HSE06 run on Bi3SrBa (space group Pnna) finished: calculated energy band gap = 0.00 eV
r²SCAN run on potassium chromium disulfide (space group Fd-3m) finished: maximum atomic magnetic moment μ_max = 2.95 μB, magnetic polarization J = 0.43 T [observed: KCrS2 (R-3m): ordered moment = 3.04 μB (powder, for Cr, neutron diffraction)]
r²SCAN+U run on FeSr2O3 (space group Immm) finished: ρ = 5.15 g/cm3, energy relative to competing phases = 6 meV per atom
HSE06 run on Cd3Se3I4 (space group Pm) finished: volume = 45.2 A^3/atom
r²SCAN run on Ir2Mn (space group Pnma) finished: ρ = 17.56 g/cm3, cohesion energy = 6.12 eV per atom, Fermi-level density of states = 0.77 per eV per atom
r²SCAN+U fit to orders run on MnCoBi2O6 (space group R3) finished: magnon bandwidth W from a fit to the energies of magnetic configurations = 80 meV, Curie–Weiss temperature Θ_CW from exchange parameters fitted to magnetic orderings = 229 K, spin-wave stiffness constant from a fit to the energies of magnetic configurations = 100 meV Å²
the RPA on formation and cohesion (on PBEsol's orbitals) run on δ′-NbN (space group P63/mmc) finished: RPA formation energy = -1.19 eV per atom [observed: NbN (phase not stated): formation enthalpy = -235.1 kJ/mol, or -1.218 eV/atom (298 K)]
r²SCAN run on IrFe4MnHf2 (space group Fd-3m) finished: enthalpy of formation = -0.16 eV per atom